Simulation summary

GeSi₂ in Imma was studied in DFT (LDA), where its volume equals 20.7 Å³ per atom.
Within DFT (PBE), ordered Sn₀.₅Ge₀.₅O₂ in Cmmm (-3% (010) biaxial strain) is found to have a longest distance from O to its first shell of neighbours of 2.117 Å and a strain normal to the (010) plane of 0.766 %.
ScTaCl8 in P2 (+1% biaxial strain in the (001) plane) was studied in PET-OMat-S+D3(BJ) (machine-learned potential), where its volume equals 26.9 Å³ per atom.
Within DFT (PBEsol), In3AlN4 in Pm is found to have a bulk modulus of 149 GPa.
MoVS₄ in P6̄m2 (+3% (0001) biaxial strain, out-of-plane dimension fixed) was studied in DFT (LDA), where its magnetic moment equals 0.10 μB per atom.
Ca₆PAsCl₆ in P4/mmm was studied in PET-OMAD-S (machine-learned potential), where its bulk modulus equals 43 GPa.
Within DFT (PBE), Al₂O₃ in R3m (uniaxial strain ε = +0.8% along [0001]) is found to have an energy relative to the unstrained cell of 0.543 meV/atom and a uniaxial stress, positive in tension of 2.703 GPa.
In the lab, Ni (Fm-3m) at ambient pressure shows a volume of 10.94 Å³/atom (293 K, diffraction). Ni in Im3̄m (external pressure of 5 GPa) was studied in MEAM (force field), where its volume equals 10.6 Å³ per atom.
Measurements on unstrained CoCl2 (R-3m) find an optical gap of 3.35 eV (single crystal, charge-transfer absorption edge). CdCl2-type CoCl₂ in R3̄m (uniaxial strain ε = +1.6% along [112̄0]) was studied in B3LYP, where its calculated band gap equals 3.95 eV.
IrCo₃ in P6̄m2 (-2% (0001) biaxial strain) was studied in DFT (PBEsol), where its volume equals 11.3 Å³ per atom.
Measurements on unstrained AuCu (P4/mmm) find a volume of 14.39 Å³/atom (diffraction). L10 AuCu in P4/mmm (-2% biaxial strain in the (001) plane) was studied in DFT (PBE), where its volume equals 14.9 Å³ per atom.
AuCu₉Ga₂ in P3m1 (+1.6% (0001) biaxial strain) was studied in PET-OMAD-S (machine-learned potential), where its energy relative to the unstrained cell equals 4.635 meV/atom and its mean in-plane stress, positive in tension equals 3.498 GPa.
In the lab, SiO2 (P6222) shows a volume of 13.23 Å³/atom (diffraction). SiO₂ in P6₂22 was studied in DFT (PBEsol), where its volume equals 13.9 Å³ per atom.
Within DFT (r2SCAN), AgIn₄ in I4/mmm is found to have a density of 7.865 g/cm³, a mean distance to the nearest neighbour of 3.114 Å, a lattice constant a of 3.257 Å, a lattice constant c of 22.58 Å and a mean distance from the Ag site to its 12 nearest neighbours of 3.098 Å.
Within PET-MAD-S 1.6 (machine-learned potential), Hg₂AsCl in P3m1 is found to have a volume of 30.5 Å³ per atom.
Within PBE+D3(BJ), MoTiS₃Te in P3m1 (remark: doubtful) is found to have a spin polarisation near the Fermi level of 30.85 %.
CoNi₃Si₈ in Pmmm (+1.5% (001) biaxial strain) was studied in DFT (r2SCAN), where its density of states within about 0.4 eV of the Fermi level equals 0.174 states/eV per atom and its mean in-plane stress, positive in tension equals 5.037 GPa.
Within revPBE, Li₂AgP in P6₃/mmc (external pressure of 4.5 GPa) is found to have a density of states within about 0.2 eV of the Fermi level of 0.068 states/eV per atom.
Measurements on Bi2S3 (Pnma) find a smallest direct gap of 1.7 eV (electrodeposited film). Bi₂S₃ in R3̄m was studied in HSE06@PBE, where its calculated smallest direct gap equals 1.062 eV.
Within rSCAN, ordered Mg₀.₃₇₅Zn₀.₆₂₅O in P3m1 (P3m1 configuration, 12% heteroatomic pairs) (remark: doubtful: it includes the strain energy of another functional's geometry) is found to have a formation energy of -2.15 eV per atom.
Ba₂LaCu₂BiO₇ in Pmm2 was studied in DFT (PBE), where its volume equals 15.9 Å³ per atom.
Rb₂Ni₃S₄ in Fmmm (uniaxial strain ε = -0.75% along [010]) was studied in DFT (PBEsol), where its volume equals 21.5 Å³ per atom.
Experiment gives Mg2Pb (Fm-3m) a volume of 26.38 Å³/atom (293 K, diffraction). Within DFT (PBEsol), antifluorite Mg₂Pb is found to have a volume of 26.9 Å³ per atom.
Within PET-OMAD-S (machine-learned potential), Cs₂SiBrI₅ in I4mm is found to have a volume of 39.0 Å³ per atom.